DFT results

With DFT-PBEsol, we obtain for dolomite-type MgB2SnO6 a bulk modulus of 147 GPa.
With DFT-PBEsol, we obtain for cubic WNb3 [Fm-3m, #225] a bulk modulus of 216 GPa.
With PET-OMAD-S (machine-learned potential), we obtain for rock-salt MgS [Fm-3m] a bulk modulus of 71 GPa. Measurements on it find a bulk modulus of 78.9 GPa (powder, high-pressure equation of state).
With PET-OMat-S (machine-learned potential), we obtain for FeSeS [P21212] (2 + 2 superlattice) a bulk modulus of 128 GPa.
Calculations on cubic ordered GaAs0.25P0.75 [P-43m, #215] with DFT-PBEsol yield a bulk modulus of 81 GPa.
With DFT-PBEsol, we obtain for cadmium telluride a bulk modulus of 42 GPa. Measurements on it find a bulk modulus of 42.4 GPa.
Calculations on magnesia (at 9 GPa) with DFT-PBEsol yield a bulk modulus of 194 GPa. As measured, MgO (periclase, Fm-3m) at ambient pressure has a bulk modulus of 162.2 GPa (adiabatic, ultrasonic).
With MACE-MPA-0 (machine-learned potential), we obtain for NbMo [P4/mmm] (3 + 3 superlattice) a bulk modulus of 248 GPa.
With DFT-PBEsol, we obtain for rocksalt barium sulphide [Fm-3m, #225] a bulk modulus of 46 GPa. Measurements on it find a bulk modulus of 55.1 GPa (powder, isothermal, pressure derivative assumed 5.5, static compression).
With DFT (LDA), we obtain for orthorhombic ordered Sc0.5Al0.5YN2 [Cmmm, #65] a bulk modulus of 191 GPa.
Calculations on ε-TiH2 [I4/mmm] with DFT-PBEsol yield a bulk modulus of 151 GPa. Experimentally, TiH2 (I4/mmm) has a bulk modulus of 142 GPa (powder, synchrotron X-ray diffraction to 90 GPa).
Calculations on hexagonal BaLiSb [P6_3/mmc, #194] with DFT-PBEsol yield a bulk modulus of 33 GPa.
With DFT-PBEsol, we obtain for tetragonal Nb4CN3 [P4/mmm, #123] a bulk modulus of 330 GPa.
Calculations on Ti2NbMoN4 [Cmmm] with PET-MAD-S 1.6 (machine-learned potential) yield a bulk modulus of 271 GPa.
Calculations on cubic rubidium bromide [Fm-3m, #225] (at the lattice parameters of RbI) with DFT-PBEsol yield a bulk modulus of 4 GPa. Experimentally, unstrained RbBr (NaCl structure, Fm-3m) has a bulk modulus of 13 GPa (298 K, adiabatic).
Calculations on TaSiC2 [P3m1] with PET-OMAD-S (machine-learned potential) yield a bulk modulus of 200 GPa.